Computed values

LDA run on Pb₂HfTiS₆ [Pmm2] finished: calculated band gap E_g = 0.41 eV
r2SCAN+rVV10 run on Sn₂ZrTe₃S₂Se [P3m1] finished: electronic DOS g(E_F) = 0.209 states/eV per atom
PBEsol run on Fe6PtNi [P4/mmm], -0.75% biaxial strain in the (110) plane finished: unit-cell edge length a = 3.913 Å, c lattice constant = 6.138 Å, crystal density = 10.41 g/cm^3, average nearest-neighbour interatomic distance = 2.463 Å, minimum first-shell distance around Ni = 2.439 Å, d_max from Ni to its first coordination shell = 2.439 Å
PBEsol run on ordered Ge₀.₅Si₀.₅O₂ [P2₁/c], uniaxially strained by +2% along [001] finished: direction-averaged hole mass m_h (harmonic mean) = 1.319 m0, energy difference ΔE with respect to the unstrained lattice = 3.012 meV per atom, uniaxial stress (+ tensile, − compressive) = 5.508 GPa
PBE run on Na₂BiSbO₆ [R3], (0001) biaxial strain, ε = -0.5% finished: cell volume per atom = 14.3 A^3/atom
optB88-vdW run on Nb₅C₆ [P6₃/mcm], same cell size and shape as Nb₅N₆ finished: near-Fermi-level density of states (DOS, window half-width ≈ 0.4 eV) = 0.386 states/eV per atom
SevenNet-l3i5 (machine-learned potential) run on AgAuNi4Sn4 [Pm], +2.4% uniaxial strain along [010], other dimensions held finished: energy difference ΔE with respect to the unstrained lattice = 3.929 meV per atom, uniaxial stress (+ tensile, − compressive) = 2.939 GPa
r²SCAN run on Sn [Pm-3m] finished: Poisson's ratio from the Hill-averaged bulk and shear moduli = 0.347 [measured: Sn (I41/amd): Poisson's ratio 0.36]
PBE+U run on La3Fe5SiO14 [P3] finished: maximum local spin moment = 4.240 μB
PBEsol run on diamond (C), (111) biaxial strain, ε = +1.5% finished: calculated band gap E_g = 3.93 eV [measured: unstrained C (diamond, Fd-3m): band gap 5.5 eV (300 K)]
PBEsol run on CdZn3O4 [Cm], +2% biaxial strain in the (100) plane finished: unit-cell edge length a = 21.80 Å, lattice parameter b = 3.368 Å, c lattice constant = 5.913 Å, crystal density = 5.916 g/cm^3, average nearest-neighbour interatomic distance = 2.003 Å, minimum first-shell distance around Cd = 2.158 Å
PBE run on Ba₂ZrTiO₆ [Fm-3m] finished: average high-frequency dielectric constant = 5.634, directionally averaged long-wavelength refractive index = 2.374, extraordinary minus ordinary refractive index = 0.000
HSE06@PBE run on WSSe [P-6m2], under 4.5 GPa finished: calculated band gap E_g = 0.75 eV [measured: WSSe (P3m1): optical gap 1.9 eV (film, 1 layer, 0 K, photoluminescence)]
PET-OMAD-S (machine-learned potential) run on ordered Sc₂Se₁.₅Te₁.₅ [C2] (remark: without LO-TO splitting) finished: top zone-centre optical mode = 246 1/cm
SevenNet-0 (machine-learned potential) run on In₂Al₄AsPSb₄ [P3m1], strained +2.25% in shear between [1-100] and [11-20] finished: energy difference ΔE with respect to the unstrained lattice = 0.820 meV per atom, τ = 0.400 GPa
MACE-MPA-0 (machine-learned potential) run on SmNiFeGa₂ [I-4m2] (remark: not the ground state) finished: formation energy per atom = -0.40 eV atom⁻¹
PBE run on SrTiO₃ [Amm2], uniaxially strained by +1.5% along [001] finished: d_max from Sr to its first coordination shell = 3.022 Å, ⟨ε_⊥⟩ = -0.227 %
r²SCAN run on zinc-blende CuBr, (111) biaxial strain, ε = -1% finished: cell volume per atom = 22.4 A^3/atom [measured: unstrained CuBr (F-43m): volume 23.09 Å³/atom (diffraction)]
PBEsol run on MnZnTe2 [P-3m1] (remark: not the ground state) finished: formation energy per atom = -0.03 eV atom⁻¹
PBE run on VRuGe [Ima2] finished: formation energy per atom = -0.26 eV atom⁻¹
PET-OMAD-S (machine-learned potential) run on MnP-type PtGe [Pnma] finished: cell volume per atom = 16.1 A^3/atom [measured: volume 16.14 Å³/atom (diffraction)]
PBE run on Ru₂Co₄NiPt [P2/m], (010) biaxial strain, ε = +3% finished: cell volume per atom = 12.9 A^3/atom
HSEsol run on HfZrTi₂S₈ [P3m1], (0001) biaxial strain, ε = +4.5% finished: calculated minimum vertical band gap = 0.764 eV
MACE-MPA-0 (machine-learned potential) run on Ba₂PbHf₃O₉ [P4/mmm] finished: G_VRH = 92.23 GPa, Young's modulus (Voigt–Reuss–Hill average) = 233.4 GPa, stiffness matrix element C11 = 306.6 GPa, stiffness matrix element C12 = 97.19 GPa, stiffness matrix element C13 = 93.91 GPa, stiffness matrix element C33 = 306.6 GPa